Computed values

| Formula | Space group | System | Method | Remark | Result | experiment |
|---|---|---|---|---|---|---|
| orthorhombic InSbTeSe | No. 46 | - | GGA-PBEsol | - | theoretical band gap 0.00 eV | - |
| CuNbO3 | Cc | - | GGA-PBEsol | - | energy of formation -1.96 eV per atom | - |
| demicheleite-(Br) (BiSBr) | - | +3.6% uniaxial strain parallel to [010] | PBE+D3(BJ) | - | energy relative to the unstrained cell 4.600 meV/atom; uniaxial stress, positive in tension 1.506 GPa | - |
| monoclinic W3Mo2Si10 | No. 12 | +1% uniaxial strain parallel to [010] | SevenNet-0 (machine-learned potential) | - | volume 13.7 Å³ per atom | - |
| orthorhombic Hf2ZrO6 | No. 71 | - | GGA-PBE | - | volume 11.0 Å³ per atom | - |
| rhombohedral GaBAs2 | No. 160 | at p = 3 GPa | GGA-PBE | - | volume 18.2 Å³ per atom | - |
| tetragonal TiNbO4 | No. 119 | - | LAK | - | density of states within about 0.2 eV of the Fermi level 0.415 states/eV per atom; spin polarisation near the Fermi level 81.01 %; largest spin moment on one atom 0.520 μB | - |
| MgZnO2 | P3m1 | P3m1 order with 33% unlike pairs | rigid-ion Morse (force field) | - | volume 11.9 Å³ per atom | - |
| cubic NdRh3C | No. 221 | - | GGA-PBEsol | doubtful | density of states within about 0.2 eV of the Fermi level 0.163 states/eV per atom | - |
| 1T-LiTiSe2 | P-3m1 | - | revTPSS | - | density of states within about 0.2 eV of the Fermi level 0.575 states/eV per atom; mean Fermi velocity 3.421 10⁵ m/s | - |
| rhombohedral Cd3Mg | No. 166 | - | GGA-PBE | - | volume 22.3 Å³ per atom | Cd3Mg (P63/mmc): volume = 21.22 Å³/atom (diffraction) |
| NbMo | Cmmm | - | GGA-PBEsol | - | volume 16.2 Å³ per atom | - |
| PtCu3 | Pm-3m | - | r2SCAN meta-GGA | doubtful | mean Fermi velocity 5.817 10⁵ m/s | - |
| trigonal TiMo3C4 | No. 156 | - | WC | - | theoretical band gap 0.00 eV | - |
| rhombohedral WNbC2 | No. 166 | - | GGA-PBE | - | density of states within about 0.2 eV of the Fermi level 0.429 states/eV per atom; mean Fermi velocity 6.949 10⁵ m/s | - |
| defect chalcopyrite HgGa2Se4 | - | +0.75% uniaxial strain parallel to [001] | GGA-PBEsol | doubtful | mean electronic relative permittivity 9.050; long-wavelength refractive index (mean over directions) 3.008 | - |
| rhombohedral Rb4PtPdF12 | No. 166 | at p = 6 GPa | PW91 | doubtful | hole mass (harmonic mean over directions) 9.105 m_e | - |
| monoclinic Ta3CN2 | No. 8 | - | PET-OMat-S (machine-learned potential) | - | energy relative to the Amm2 order 0.144 meV/atom | - |
| tetragonal NaTaSO2 | No. 123 | -1% (110) biaxial strain | r2SCAN meta-GGA | - | energy relative to the unstrained cell 2.797 meV/atom; mean in-plane stress, positive in tension -2.804 GPa | - |
| tetragonal TaSbO5 | No. 107 | - | GGA-PBEsol | - | volume 18.6 Å³ per atom | - |
| monoclinic Ti3NiSi4 | No. 6 | +1% uniaxial strain parallel to [010] | GGA-PBEsol | - | density of states within about 0.2 eV of the Fermi level 0.474 states/eV per atom | - |
| Al2SeS | P3m1 | +3% biaxial strain in the (0001) plane | PBE+D3(BJ) | - | hole mass (harmonic mean over directions) 0.482 m_e; energy relative to the unstrained cell 14.90 meV/atom; mean in-plane stress, positive in tension 3.332 GPa | - |
| monoclinic HfPtS4 | No. 10 | - | PBE+D3(BJ) | without LO-TO splitting | top optical phonon 347 cm⁻¹ | - |
| cubic InAuPdBi | No. 216 | - | r2SCAN meta-GGA | - | volume 21.5 Å³ per atom | - |